GeSi5 (P3m1), biaxially strained by -2.25% in the (0001) plane, cell otherwise fixed by GFN1-xTB (tight binding) -> calculated direct band gap 1.022 eV
ordered ZnSe0.75Te0.25 (Pmm2) by PET-OMat-S (machine-learned potential) -> ΔH_f -0.6 eV per atom
Ni2Si3 (P63/mmc) by HSE06 -> bulk modulus 174 GPa
SrRuZn (P-6m2) by PBEsol -> bulk modulus 59 GPa
MgNb2Ru3 (P4/mmm) by r²SCAN -> mean atomic volume 16 A^3/atom
I8BrCl3 (P1) by r2SCAN+D4 -> calculated direct band gap 1.675 eV
HfNb2TiN2 (Pm) by r²SCAN -> intrinsic resistivity at 300 K 43 μΩ-cm
SrCaMgPSb (Cmc21) by r²SCAN (remark: without LO-TO splitting) -> top zone-centre optical mode 306 cm⁻¹
LiGaSeS (I212121), +0.75% (001) biaxial strain by r²SCAN -> lattice parameter a 5.699 angstrom, b 5.830 angstrom, c-axis lattice parameter 10.45 angstrom, ρ 3.592 g/cm^3, nearest-neighbor distance averaged over all atoms 2.364 angstrom, d_max from S to its first coordination shell 2.461 angstrom
BaCa4Bi2O2 (Pmm2) by r²SCAN -> mean atomic volume 26 A^3/atom
ScCuPb (F-43m) by WC -> calculated energy band gap 0.0 eV
Ta3In (P4/mmm) by r²SCAN -> mean atomic volume 19 A^3/atom
Cd4HgSSe4 (R3m), +0.8% biaxial strain in the (0001) plane by Stillinger-Weber (force field) -> lowest optical phonon frequency at Γ (imaginary shown as negative) 36.71 cm⁻¹
VRhSb (F-43m) by PBEsol+DMFT -> maximum dynamically screened moment of a d shell in the paramagnetic state 1.236 μ_B, largest unscreened (instantaneous) d-shell local moment 2.233 μ_B, quasiparticle mass renormalisation 2.151
ordered In0.6Al0.4As0.6Sb0.4 (R3m), +1.5% (10-10) biaxial strain by r²SCAN (remark: without LO-TO splitting) -> top zone-centre optical mode 349 cm⁻¹
TiRuAl2 (P4/mmm) by WC -> D(E) averaged from about 0.2 eV below to about 0.2 eV above E_F 0.923 states/eV per atom, mean carrier speed at the Fermi energy 3.104 10⁵ m/s
Au2Pd2In (C2/m) by r²SCAN (remark: doubtful) -> ħω_p (directional average) 7.371 eV
KRbLaYTe4 (P2/m) by WC (remark: doubtful: it includes the strain energy of another functional's geometry) -> E_mix (ref. Rb2LaYTe4 and K2LaYTe4, both P2/m) 6.043 meV per atom
LiMgPtSn (F-43m) by OFR2 -> mean atomic volume 16 A^3/atom [lab value: volume = 16.36 Å³/atom (diffraction)]
Nb2Ru4Mo3 (P-3m1) by r²SCAN -> ρ 10.49 g/cm^3, nearest-neighbor distance averaged over all atoms 2.582 angstrom, lattice parameter a 4.424 angstrom, c-axis lattice parameter 8.201 angstrom, ⟨d_NN⟩ (Ru site, 8-fold coordination) 2.752 angstrom
RuGa2 (Fddd) by r2SCAN+rVV10 -> calculated direct band gap 1.139 eV
AsSeCl (P21/m) by SevenNet-0+D3(BJ) (machine-learned potential) -> mean atomic volume 24 A^3/atom
Sr2CaCo3Si6 (C2/m) by PBEsol -> Debye temperature from elastic wave velocities 465.2 K
InAlGa2As4 (Amm2) by LDA -> calculated direct band gap 0.376 eV